- zinc-blende gallium(III) phosphide in #216, (110) surface plane, 3.9 Å film: PBE0@PBE ionisation energy 6.4 eV; vs experiment: ionisation energy = 6.01 eV ((110) face)
- Ge2SeTe in #11, freestanding sheet, 2 layers: PBE0@PBE (remark: doubtful: the cells may differ in a second way, such as a distortion that only some of them made, so their differences needn't come from the stated change) ionisation energy 4.6 eV
- BAs (boron monoarsenide) in #187, freestanding sheet, 2 layers: rev-vdW-DF2 (remark: doubtful) ionisation energy 5.2 eV
- Cu2InAlO4 in #164, (10-10) surface plane, 5.3 Å film: LDA ionisation energy 5.4 eV
- Bi2Te2Se in #166, freestanding sheet, 1 layer: r2SCAN+D3(BJ) ionisation energy 5.6 eV
- beta-NbNO, (010) surface plane, 7.5 Å film: r2SCAN ionisation energy 3.1 eV
- Hf2Se3S, sheet: TPSS ionisation energy 5.8 eV
- CuBiOTe in #129, (100) surface plane, 4.0 Å film: r2SCAN ionisation energy 3.7 eV